{"compound": "1T-vanadium(IV) selenide", "system": "biaxially strained by -1.6% in the (0001) plane", "method": "r²SCAN+D3(BJ)", "net magnetic moment μ [Bohr magnetons per atom]": 0.4}
{"compound": "NaIrF6", "space_group": "R-3", "system": "+1.5% uniaxial strain along [1-100]", "method": "r2SCAN meta-GGA", "net magnetic moment μ [Bohr magnetons per atom]": 0.2}
{"compound": "gadolinium scandium oxide (GdScO3)", "space_group": "Pnma", "system": "+1% uniaxial strain parallel to [100]", "method": "r2SCAN meta-GGA", "net magnetic moment μ [Bohr magnetons per atom]": 1.4}
{"compound": "KGdTe2", "space_group": "R-3m", "method": "DFT (PBEsol)", "net magnetic moment μ [Bohr magnetons per atom]": 1.8}
{"compound": "LiFeF4", "space_group": "I-4", "method": "r2SCAN meta-GGA", "net magnetic moment μ [Bohr magnetons per atom]": 0.8}
{"compound": "CoPtCu10", "space_group": "C2/m", "system": "at p = 6 GPa", "method": "HSE06 hybrid DFT", "net magnetic moment μ [Bohr magnetons per atom]": 0.2}
{"compound": "NaMnSb", "space_group": "P4/nmm", "method": "B3LYP", "net magnetic moment μ [Bohr magnetons per atom]": 0.0}
{"compound": "Heusler TiCo2Al", "space_group": "Fm-3m", "system": "-1% uniaxial strain along [110]", "method": "r²SCAN+SOC", "net magnetic moment μ [Bohr magnetons per atom]": 0.2, "observed": "unstrained TiCo2Al (Fm-3m): saturation moment per atom 0.185 μB"}
{"compound": "MnCr2Te4", "space_group": "P-1", "method": "AM05", "net magnetic moment μ [Bohr magnetons per atom]": 0.0}
{"compound": "MgV2Te4", "space_group": "C2/m", "method": "HISS", "net magnetic moment μ [Bohr magnetons per atom]": 0.6}
{"compound": "FrRuF6", "space_group": "R-3m", "method": "MS0", "net magnetic moment μ [Bohr magnetons per atom]": 0.4}
{"compound": "Li3CeBi2", "space_group": "P-3m1", "method": "mTASK", "net magnetic moment μ [Bohr magnetons per atom]": 0.2}